Calculated properties

crystal; space group; method; result; measured
Rh3Ag; P4/mmm; DFT-r2SCAN; formation enthalpy 0.13 eV per atom; -
niobium phosphide (NbP); I41md; PET-OMAD-S (machine-learned potential); "elastic modulus C44 91.18 GPa; isotropic Poisson ratio (VRH) 0.276; polycrystalline longitudinal sound velocity 6.753 km/s; aggregate shear-wave velocity V_S 3.757 km/s; θ_D^el 498.9 K"; C44 = 109 GPa (tetragonal non-centrosymmetric, single crystal, 77 K, ultrasound pulse-echo)